First-principles data

rSCAN run on Ga2AsP(010) surface [Cm], film 5.9 angstroms in thickness finished: IP = 5.75 eV
PBE run on Pt2Sn3 [P6_3/mmc], neutral Sn-on-Pt antisite (Sn_Pt), 30-atom simulation cell (remark: doubtful) finished: electronic DOS in a window of about ±0.4 eV centered on the Fermi energy = 0.357 states/eV per atom
PBEsol run on hcp technetium(10-10) surface [P6_3/mmc], film 9.4 angstroms in thickness finished: electronic DOS in a window of about ±0.2 eV centered on the Fermi energy = 1.077 states/eV per atom
PBEsol run on silicon ditelluride (SiTe2), substitutional In on the Si site (In_Si) in a sheet, with 25% indium finished: electronic DOS in a window of about ±0.4 eV centered on the Fermi energy = 0.463 states/eV per atom
r2SCAN run on Pt2Mo-type VNi2 [Immm], substitutional Nb on the vanadium site (Nb_V), -0.5% equibiaxial strain parallel to (100), Nb doping level 20% finished: electronic DOS in a window of about ±0.4 eV centered on the Fermi energy = 0.814 states/eV per atom
PBE run on wolframite-type manganese molybdate(001) surface, film 9.9 angstroms in thickness (remark: not the ground state) finished: surface energy σ = 0.60 J/m^2
PBEsol run on InAlN2 [Pmc21], neutral In vacancy, 32-atom cell, from the pure elements (remark: doubtful: it includes the strain energy of another functional's geometry) finished: E_form = 6.20 eV
PBEsol run on Co4Ti3Al [Im-3m], substitutional Ge on the Al site (Ge_Al), 1 of 4 replaced finished: substitution energy E_sub = 0.58 eV
Vashishta (force field) run on silica (SiO2) [Cc] finished: atomic volume = 14.4 Å³/atom [experiment: volume 14.74 Å³/atom (diffraction)]
PET-OMAD-S (machine-learned potential) run on Pt2GeSi(100) surface [Pmma], film 5.0 angstroms in thickness finished: surface energy σ = 0.72 J/m^2
HSE06@PBE run on CsCNS [Pnma] finished: calculated direct band gap = 5.515 eV
rev-vdW-DF2 run on PtPdSe2S2 [Pc], 2D sheet, 2 layers thick finished: IP = 5.21 eV
MACE-MPA-0 (machine-learned potential) run on wurtzite cadmium selenide [P6_3mc], neutral interstitial O (O_i), 36-atom cell, Se-rich growth conditions finished: E_form = -0.01 eV
PBE run on C15 HfNi2 [Fd-3m], Pd substituting for Ni, 1 in 16 finished: electronic DOS in a window of about ±0.4 eV centered on the Fermi energy = 0.763 states/eV per atom
PBE run on Na9SbP2 [Immm] (remark: doubtful: it includes the strain energy of another functional's geometry) finished: ΔE_mix vs. Fm-3m Na3P and Fm-3m Na3Sb = 7.934 meV/atom
PBEsol run on Pt3Ge(010) surface [C2/m], film 3.9 angstroms in thickness finished: workfunction = 5.33 eV
PBE+D4 run on tetragonal silver iodide [P4/nmm], 2D sheet, 2 layers thick finished: IP = 5.49 eV
PBEsol run on In2NAs [P3m1], (11-20) surface, 7.7 Å film finished: electron affinity χ = 4.55 eV
PBE run on InGa6AlN8 [P-42m], neutral Ga monovacancy (V_Ga) (site 1 of 3), 32-atom simulation cell finished: average outward displacement of the defect's nearest neighbors = 0.238 angstrom, maximum atomic displacement in the host lattice = 0.239 angstrom
PBEsol run on rock salt calcium selenide [Fm-3m] finished: calculated widest DOS gap near the Fermi level E_F = 1.905 eV, calculated electronic gap between occupied and empty levels = 1.905 eV [experiment: band gap 3.85 eV (NaCl type, single crystal, 2 K, indirect, X conduction band to Γ valence band)]
r2SCAN+rVV10 run on Nb6AlGa [Pm-3] finished: atomic volume = 17.2 Å³/atom
PBEsol run on CaIn2P2(11-20) surface [P6_3/mmc], film 6.0 angstroms in thickness finished: workfunction = 4.22 eV
HSE06+D3(BJ) run on Ge3Si3N8 [Pm], substitutional Al on the Ge site (Al_Ge) (site 2 of 3), 1 of 6 replaced finished: calculated electronic gap between occupied and empty levels = 0.000 eV
PBEsol run on fluorite-type lanthanum dihydride(110) surface, film 9.9 angstroms in thickness finished: workfunction = 1.87 eV